First-principles data

PET-OMAD-S (machine-learned potential) run on CdZn2Se3 (space group P3m1, no. 156), external pressure of 3 GPa (remark: without LO-TO splitting) finished: top optical phonon = 241 cm-1
r2SCAN+SOC run on wolframite InTaO4, -1% uniaxial deformation along [010] finished: volume = 12.0 Å³/atom; vs experiment: unstrained InTaO4 (P2/c): volume 11.98 Å³/atom (diffraction)
PET-OMat-S (machine-learned potential) run on InAu2Sb (space group R-3m, no. 166), +1.6% uniaxial deformation along [1-100] (remark: doubtful: it relaxed to a cell whose proportions differ from the given one's by over 8%; without LO-TO splitting) finished: top optical phonon = 102 cm-1
HSE12s run on V3Ag (space group Cmmm, no. 65), same cell size and shape as V3Zn finished: density of states within about 0.2 eV of the Fermi level = 0.624 states/eV per atom, mean Fermi velocity = 4.734 10⁵ m/s